When ZnBeSTe (space group R3m, rhombohedral) is calculated with mBEEF, the theoretical smallest direct gap is 1.533 eV. We ran M05-2X on indium arsenate (space group Cmcm, orthorhombic) (lattice fixed to that of InVO4) and found that its theoretical smallest direct gap is 7.215 eV. When AlB3N4 (space group P-43m) is calculated with DFT-HSE06, the theoretical smallest direct gap is 4.967 eV. When ordered Mg0.25Cd0.75Te (space group P3m1, trigonal) (uniaxial strain ∥ [1-100]: +1%) is calculated with RS-DDH, the theoretical smallest direct gap is 1.879 eV. When half-Heusler IrTaGe (lattice fixed to that of TaIrSi) is calculated with DFT-HSE06, the theoretical smallest direct gap is 2.503 eV. When Pb2SeTe (space group R3m) is calculated with SG4, the theoretical smallest direct gap is 0.956 eV. Experimentally, PbSe0.5Te0.5 (alloy, Fm-3m) has a band gap of 0.3 eV (300 K, optical gap). We ran TM on YScIn2N4 (space group P2/m) (+2.4% biaxial strain in the (001) plane, other dimensions held) and found that its theoretical smallest direct gap is 1.722 eV. We ran DFT-HSE06 on In2S2Te (space group I41md, tetragonal) and found that its theoretical smallest direct gap is 2.522 eV.